First-principles data

Within M06-HF, AlGa3P2Sb2 [Pm] is found to have a calculated widest band gap in the vicinity of the Fermi level of 4.860 eV and a calculated HOMO-LUMO energy gap ΔEHL of 4.860 eV.
Within DFT-r2SCAN, a Cd substitutional on Mg (Cd_{Mg}) in MgCN2 [R-3m] (site fraction 1/8) is found to have a calculated widest band gap in the vicinity of the Fermi level of 3.606 eV and a calculated HOMO-LUMO energy gap ΔEHL of 3.606 eV.
Neutral Sb on the Te site (Sb_{Te}) (site 5 of 5) in Bi2Sb2STe5 [Cm] (30-atom host supercell) was studied in HSE06+D3(BJ), where its calculated widest band gap in the vicinity of the Fermi level equals 0.296 eV and its calculated HOMO-LUMO energy gap ΔEHL equals 0.000 eV.
A neutral vacant Ge site (Va_{Ge}) in BeK2GeTe4 [I-4] (32-atom host supercell) was studied in TASK, where its calculated widest band gap in the vicinity of the Fermi level equals 1.563 eV and its calculated HOMO-LUMO energy gap ΔEHL equals 1.563 eV.
A Lu substitutional on In (Lu_{In}) in NbInO4 [C2/m] (site fraction 1/6) was studied in r2SCAN+rVV10, where its calculated widest band gap in the vicinity of the Fermi level equals 3.962 eV and its calculated HOMO-LUMO energy gap ΔEHL equals 3.962 eV.
A neutral vacant Sb site (Va_{Sb}) (site 1 of 3) in Al6Ga2As5Sb3 [Cm] (48-atom host supercell) was studied in DFT-HSE06, where its calculated widest band gap in the vicinity of the Fermi level equals 0.217 eV, its calculated HOMO-LUMO energy gap ΔEHL equals 0.000 eV and its maximum local spin moment equals 0.092 Bohr magnetons.
Ge8S3SeTe4 [P1] was studied in DFT-HSE06, where its calculated widest band gap in the vicinity of the Fermi level equals 0.683 eV and its calculated HOMO-LUMO energy gap ΔEHL equals 0.683 eV.
Within DFT-HSE06, a Sn substitutional on Ge (Sn_{Ge}) in Ba2GeSe4 [P21/m] (site fraction 1/4) is found to have a calculated widest band gap in the vicinity of the Fermi level of 2.389 eV and a calculated HOMO-LUMO energy gap ΔEHL of 2.389 eV.
Measurements on undoped MgSe (zinc blende, F-43m) find a band gap of 4.05 eV (300 K). A Sn substitutional on Mg (Sn_{Mg}) in zinc blende MgSe (site fraction 1/27) was studied in r2SCAN50, where its calculated widest band gap in the vicinity of the Fermi level equals 4.033 eV and its calculated HOMO-LUMO energy gap ΔEHL equals 4.033 eV.
A neutral bismuth-on-aluminum antisite (site 2 of 2) in Al2BiLaO6 [R3, no. 146] (40-atom cell) was studied in DFT-HSE06, where its calculated widest band gap in the vicinity of the Fermi level equals 2.744 eV and its calculated HOMO-LUMO energy gap ΔEHL equals 2.744 eV.
When undoped ZnGaInO4 (R-3m) is measured, the band gap is 3.27 eV (powder, optical gap). Within r2SCAN+D4, a Li substitutional on In (Li_{In}) in ZnGaInO4 [R3m] (site fraction 1/4) is found to have a calculated widest band gap in the vicinity of the Fermi level of 1.689 eV and a calculated HOMO-LUMO energy gap ΔEHL of 0.236 eV.
Within DFT-HSE06, Tl2ThLi2S4 [C2/m] is found to have a calculated widest band gap in the vicinity of the Fermi level of 2.629 eV and a calculated HOMO-LUMO energy gap ΔEHL of 2.629 eV.